InS, sheet, -0.8% uniaxial strain in its plane, at right angles to a shortest lattice vector
functional: DFT-HSE06
theoretical Eg (direct): 2.720 eV

Cs2LiYCl6 (space group P4/mmm), P4/mmm order with 67% unlike pairs
functional: PET-MAD-S 1.6 (machine-learned potential)
total energy with respect to the Fm-3m-ordered phase: 43.60 meV per atom

TiHfO4 (space group No. 115)
functional: AM05
theoretical electronic band gap: 2.37 eV
measured: TiHfO4 (orthorhombic, Pbcn): optical gap 3.42 eV (film, annealed, indirect allowed transition, XPS Hf:Ti 0.38:0.62, optical absorption)

Mg6CdZnO8 (space group C2/m)
functional: DFT-PBE
hole effective mass (harmonic mean over directions): 1.071 mₑ

Zr2N2O (space group No. 139)
functional: HSE06@PBE
theoretical electronic band gap: 2.89 eV

CoCu3 (space group Cmmm), -1.5% biaxial strain in the (001) plane
functional: DFT-PBE
magnetic moment per atom: 0.33 μ_B/atom

AlBNAs (space group Pmm2)
functional: PET-OMat-S (machine-learned potential)
frequency of the lowest Γ-point optical mode (negative values denote imaginary frequencies): 149.0 1/cm

Sn2NbS6 (space group No. 164)
functional: rev-vdW-DF2
density of states within about 0.2 eV of the Fermi energy: 0.276 states/eV per atom

ZnCd2MgO4 (space group No. 156)
functional: DFT-r2SCAN
remark: doubtful: it includes the strain energy of another functional's geometry
E_f: -1.69 eV per atom

cubic perovskite MgKF3 (space group No. 221), biaxial ε∥ = -1%, (110) plane
functional: SevenNet-l3i5+D3(BJ) (machine-learned potential)
remark: without LO-TO splitting
maximum zone-center phonon frequency (no LO-TO splitting): 490 1/cm
measured: MgKF3 (Pm-3m): highest zone-centre phonon 457 cm⁻¹ (at room temperature, by far-infrared reflectivity, on a single crystal)

Nb5TaN6 (space group No. 174)
functional: DFT-PBE
density of states within about 0.4 eV of the Fermi energy: 0.142 states/eV per atom

CaMgAsI (space group Pmm2), +1% biaxial strain in the (001) plane
functional: PBE+D3(BJ)
theoretical Eg (direct): 1.453 eV

B3 AlP
functional: GW (G₀W₀@LDA)
theoretical electronic band gap: 2.45 eV
measured: band gap 2.45 eV (300 K, indirect absorption edge)

InAl3 (space group Cmmm)
functional: PET-OMat-S (machine-learned potential)
remark: doubtful: it relaxed to a cell whose proportions differ from the given one's by over 8%
E_f: 0.15 eV per atom

WP (space group No. 187)
functional: DFT-r2SCAN
V/N: 14.4 Å³/atom
measured: WP (Pnma): volume 14.39 Å³/atom (diffraction)

IrCo2 (space group No. 139), external pressure of 10 GPa
functional: PW91
V/N: 11.8 Å³/atom

Na3Ba3BiP2 (space group P-6), +3.6% shear strain between [0001] and [11-20]
functional: HSE06@PBE
theoretical electronic band gap: 1.11 eV

CuAlC2O6 (space group R-3), +1.5% biaxial strain in the (0001) plane
functional: HSE03
theoretical electronic band gap: 3.22 eV

CdBiS2Cl, sheet
functional: HSE06@PBE
theoretical Eg (direct): 2.150 eV

Zn3S2Se (space group I-4m2), -1% biaxial strain in the (001) plane
functional: GLLB-SC
electron effective mass m*: 0.17 mₑ

ZrTi2CN2 (space group No. 156), uniaxial [1-100] strain of +2%
functional: DFT-PBEsol
V/N: 10.5 Å³/atom

fcc Cu
functional: DFT-PBE
density of states within about 0.2 eV of the Fermi energy: 0.306 states/eV per atom
mean Fermi speed: 10.88 10⁵ m/s
Voigt–Reuss–Hill shear modulus: 49.45 GPa
modulus of elasticity (Hill average): 132.5 GPa
C11: 171.9 GPa
C12: 120.7 GPa
measured: shear modulus 48.3 GPa (293 K, isotropic aggregate), Young's modulus 124 GPa (fcc), C11 176.2 GPa (0 K, adiabatic), C12 123 GPa (fcc, single crystal, 298 K)

Zr2Pb4Sb2O13 (space group No. 44), uniaxial [100] strain of -2.4%
functional: DFT-r2SCAN
largest O–ligand distance in the first coordination shell: 2.319 Å
avg. transverse strain εT: 0.692 %

Al3As2Sb (space group P3m1), +1% biaxial strain in the (0001) plane
functional: DFT-PBEsol
frequency of the lowest Γ-point optical mode (negative values denote imaginary frequencies): 36.01 1/cm